Within DFT-r2SCAN, the cesium sodium palladium arsenide CsNaPd4As4 (P4/mmm) is found to have an atomic volume of 22 Å³ per atom.
Within DFT-r2SCAN, the titanium niobium germanide Ti5Nb5Ge6 (Cm) is found to have an atomic volume of 16 Å³ per atom.
LaPt (P63/mmc) was studied in DFT-PBE, where its atomic volume equals 27 Å³ per atom.
Ba3Si4H2 (R-3m) was studied in r2SCAN+rVV10, where its atomic volume equals 23 Å³ per atom.
Within DFT-r2SCAN, PaOSe (P4/nmm) is found to have an atomic volume of 18 Å³ per atom.
Within DFT-r2SCAN, the terbium copper silicide Tb3Cu4Si4 (Immm) is found to have an atomic volume of 17 Å³ per atom. In experiments on Tb3Cu4Si4 (Immm), the volume is 16.72 Å³/atom (diffraction).
the magnesium nickel antimonide MgNi2Sb (Fm-3m) was studied in DFT-r2SCAN, where its atomic volume equals 14 Å³ per atom. As measured, MgNi2Sb (Fm-3m) has a volume of 13.84 Å³/atom (diffraction).
PdSn3 intermetallic (Cmce) was studied in r2SCAN+rVV10, where its atomic volume equals 23 Å³ per atom. Measurements on it find a volume of 22.60 Å³/atom (diffraction).